compound; symmetry; system; experiment; method; average volume per atom [Å^3/atom]
PbAt₂; P6₃mc; -; -; DFT-LDA; 41.6
BaCaAg₂Zn₂; P3̄m1; -; -; optB88-vdW; 24.7
Cu₃VS₃Se; R3m; +1.5% uniaxial strain along [11-20]; -; WC; 19.9
InBN2; P-4m2; -; -; PET-MAD-S 1.6 (machine-learned potential); 9.9
Sc₂RuIn; P4/mmm; at 4.5 GPa; Sc2RuIn (P4/mmm) at ambient pressure: volume 19.23 Å³/atom (293 K, diffraction); mBEEF; 18.6
ordered W₀.₈Mo₀.₂; P1̄; -; -; DFT (r2SCAN); 15.9
stannite copper zinc germanium selenide; -; -; volume 21.73 Å³/atom (diffraction); HSE03; 22.2
Mg₂LaHgP₃; P6₃/mmc; -; -; r2SCAN+SOC; 24.0
LiIn₂NbO₆; R3; -; -; DFT (r2SCAN); 12.1
Mo₂RhNi; P4/mmm; -; -; PET-OMAD-S (machine-learned potential); 13.5
Pb₂Sn₂Te₃Se; Cm; -; -; DFT (r2SCAN); 32.3
LiZrIrGe; F4̄3m; -; -; DFT-LDA; 14.7
strontium zinc oxide (SrZnO₂); R3̄m; -; SrZnO2 (Pnma): volume 13.90 Å³/atom (diffraction); r2SCAN+D4; 18.6
Sn₅GeAs₆; Cm; -; -; MACE-MPA-0+D3(BJ) (machine-learned potential); 27.1
Ti₂TaVC₂; Cm; -; -; AM05; 12.5
Ti2Si; I4/mcm; -; -; hybrid DFT (HSE06); 15.3